DFT results

* BiF5 (bismuth pentafluoride) (C2221, #20): HSE06 computed min. direct gap 4.10 eV
* Cs5Na4Ce3F18 (Cm, #8): r2SCAN+U E_form -3.53 eV/atom
* MnHfO3 (R32, #155): r2SCAN E_form -2.98 eV/atom
* Ti4MoCu (P4/mmm, #123): r2SCAN (remark: the magnetic order is undecided) largest local moment 0.29 μ_B, magnetization 0.13 T, unsigned degree of spin polarisation at E_F 14 %, magnetic energy difference ΔE = E_other − E_FM (lowest-energy other order) 0.0 meV per magnetic atom
* Cs3InSn4 (Cmcm, #63): r2SCAN volume 49.2 A^3/atom
* YMgRuH6 (F-43m): r2SCAN volume 9.0 A^3/atom
* Hf6Pd3Au4Sn7 (R3, #146): r2SCAN E_form -0.58 eV/atom
* Ba(OH)2·H2O (Cm, #8): r2SCAN+rVV10 magnetic moment per atom 0.00 μB per atom
* Li3(TeO3)(OH) (P21/m, #11): r2SCAN+rVV10 volume 11.3 A^3/atom; vs observed: volume 11.85 Å³/atom (293 K, diffraction)
* MnFeAs (P-62m): r2SCAN E_form -0.20 eV/atom
* MnRuSb (P4/nmm, #129): r2SCAN magnetic moment per atom 1.41 μB per atom
* GdAu2Si2 (I4/mmm, #139): r2SCAN shear modulus 52.5 GPa, tensile modulus 138 GPa
* LiCrTiO4 (lithium chromium titanate) (Imma, #74): r2SCAN magnetic moment per atom 0.00 μB per atom
* LiAgNi2F6 (Immm, #71): PBEsol volume 11.1 A^3/atom
* Sr2P2S6 (P21/c, #14): HSE06 computed energy gap 4.27 eV
* rhombohedral perovskite LaNiO3, double counting: following, kelvin: 600: PBEsol+DMFT at 600 K proportion of states on the magnetic ions at the poorer edge of the DMFT band gap, defined as 0 if the gap is absent or set by a broad band 14 %